Simulation summary

According to PBEsol, SnSiO4 [P2] (+1.5% uniaxial strain along [010], other dimensions held) has an energy relative to the unstrained structure of 0.054 meV/atom and a tension-positive uniaxial stress of 0.470 GPa. According to MACE-MPA-0+D3(BJ) (machine-learned potential), ScLuO3 [C2/m] (remark: without LO-TO splitting) has a top zone-centre optical mode of 641 cm⁻¹. According to r²SCAN, TaAlW5Mo [R3m] has a crystallographic density D_x of 15.86 g/cm3, an avg. NN distance r_NN of 2.716 angstrom, a lattice parameter along the a axis of 4.490 angstrom, a unit cell dimension c of 22.00 angstrom and an Al-site bond length averaged over the 8 nearest neighbours of 2.770 angstrom. Experiment gives SiO2 (amorphous) an electronic permittivity of 2.25. Experiment gives SiO2 (amorphous, fused silica) a refractive index of 1.459 (fiber). According to r²SCAN+D3(BJ), orthorhombic tridymite (silicon dioxide) [C2221] has a lowest zone-center optical phonon frequency (negative if imaginary) of 55.16 cm⁻¹, a relative permittivity ε_r (electronic contribution, averaged over directions) of 2.193 and a long-wavelength refractive index n_∞ averaged over polarisation directions of 1.481. According to PBEsol, AlVS4 [I-4] (remark: without LO-TO splitting) has a top zone-centre optical mode of 479 cm⁻¹. According to PBEsol, HgZn3S4 [P-4m2] (-1.2% biaxial strain in the (001) plane) has a theoretical bandgap of 1.09 eV. Experiment gives unstrained Pt5Se4 (P21/c) a volume of 18.35 Å³/atom (diffraction). At the GFN1-xTB (tight binding) level, luberoite (Pt5Se4) (biaxially strained by -3% in the (001) plane) shows a mean atomic volume of 19.0 Å^3/atom. As measured, unstrained ZnS (hexagonal, P63mc) has a density of 3980 kg/m³, or 3.98 g/cm³ (298 K). At the PBEsol level, ZnS (zinc(II) sulfide) [P3m1] (biaxially strained by -3% in the (0001) plane) shows a lattice parameter along the a axis of 3.674 angstrom, a unit cell dimension c of 44.23 angstrom, a crystallographic density D_x of 4.381 g/cm3, an avg. NN distance r_NN of 2.287 angstrom, a shortest Zn nearest-neighbour distance of 2.286 angstrom and a longest Zn bond length in the first coordination shell of 2.309 angstrom. As measured, MoN (phase not stated) has a formation enthalpy of -0.369 eV/atom. According to revTPSS, NiAs-type MoN [P63/mmc] (remark: doubtful: it includes the strain energy of another functional's geometry) has an E_form of -0.16 eV/atom. At the PBE level, TiNbO4 [I-4m2] shows an E_form of -2.77 eV/atom. According to PBEsol, a sheet of AsSb3Se3Te3 (remark: doubtful) has an ionisation energy of 5.19 eV. According to SCAN, CaTaCo5Ni5 [Cmm2] has a magnetic moment per atom of 0.77 Bohr magnetons per atom. According to SCAN, AgIn [C2/m] (biaxially strained by -1.2% in the (001) plane) has a N(E) within ~0.2 eV of E_F of 0.292 states/eV per atom and an avg. Fermi velocity v_F of 12.68 10⁵ m/s. At the PET-OMat-S (machine-learned potential) level, MnFeCo3Pd3 [Pmmm] (+1.5% [100]/[001] shear strain) shows an energy relative to the unstrained structure of 0.984 meV/atom and a τ of 1.602 GPa. At the PET-MAD-S 1.6+D3(BJ) (machine-learned potential) level, wurtzite CdS [P63mc] shows a lowest zone-center optical phonon frequency (negative if imaginary) of 37.02 cm⁻¹. At the revPBE+D3(BJ) level, Mg2Zn3O5 [Imm2] shows a hole conductivity effective mass (directional harmonic mean) of 1.158 mₑ.